First-principles data

ScAg2O4 in I41/a, +2% biaxial strain in the (001) plane, other dimensions held by PET-OMat-S (machine-learned potential) → ΔE vs. the undeformed cell 8.959 meV/atom, average in-plane stress (σxx + σyy)/2 (tensile > 0) 5.796 GPa
ramsdellite O₂Ti by LDA+U → calculated minimum vertical band gap 3.166 eV; vs experiment: O2Ti (anatase, I41/amd): smallest direct gap 3.98 eV (experiment quoted from earlier work)
tetragonal As₂BiIn₄Sb in P-4m2, tetragonal by MACE-MPA-0 (machine-learned potential) → atomic volume 33.8 Å3/atom
monoclinic C₃HClTe₃ in P2₁/c, monoclinic, under 4 GPa by DFT (LDA) → direction-averaged hole mass mh (harmonic mean) 1.073 m0
hexagonal SeSn₂ in P6₃/mmc, hexagonal by AM05 → ΔEf -0.14 eV per atom
tetragonal AlIr₅ in P4/mmm, tetragonal by DFT-r2SCAN → softest optical mode frequency at q = 0 (negative if unstable) 57.11 cm⁻¹
Ba2CoNbO6 in Fm-3m, on the lattice of Sr2CoNbO6 by DFT-HSE06 → mean distance to the closest neighbouring atom 2.083 angstrom, average of the 12 shortest interatomic distances from the Ba site 2.739 angstrom
Cs2LaRuO6 in Fm-3m by DFT-r2SCAN → calculated energy band gap 0.00 eV
monoclinic Ag₂GeMgSe₄ in C2, monoclinic by DFT-HSE06 → absorption edge at α = 10 μm⁻¹ 2.673 eV, R(589 nm) 21.66 %, real refractive index (589 nm) 2.725, extinction coefficient k at 589 nm 0.196, real refractive index (193 nm) 2.353, extinction coefficient k at 193 nm 1.189
tetragonal CuHfNb₂ in P4/mmm, tetragonal by WC → near-Fermi-level density of states (DOS, window half-width ≈ 0.2 eV) 0.904 states/eV per atom
trigonal CdLi₂STe in P3m1, trigonal, (0001) plane strained biaxially by +4.5%, remaining dimensions unchanged by DFT-r2SCAN → direction-averaged hole mass mh (harmonic mean) 0.379 m0, ΔE vs. the undeformed cell 21.50 meV/atom, average in-plane stress (σxx + σyy)/2 (tensile > 0) 3.137 GPa
rhombohedral In₅N₂P₂Sb in R3m, rhombohedral, under 1 GPa by DFT-PBEsol → atomic volume 22.3 Å3/atom
tetragonal CoCu₃Sc₄ in P4/mmm, tetragonal, -1.2% (001) biaxial strain by DFT (LDA) → atomic volume 15.3 Å3/atom
orthorhombic Au₃Sn in Pmmn, orthorhombic by DFT-PBEsol → near-Fermi-level density of states (DOS, window half-width ≈ 0.2 eV) 0.257 states/eV per atom
monoclinic ordered Sn₁.₅Si₁.₅N₄ in C2, monoclinic by evGW0@r2SCAN → calculated energy band gap 2.94 eV
orthorhombic O₆SnSr₂Zr in Pmm2, orthorhombic by DFT-PBEsol → atomic volume 13.7 Å3/atom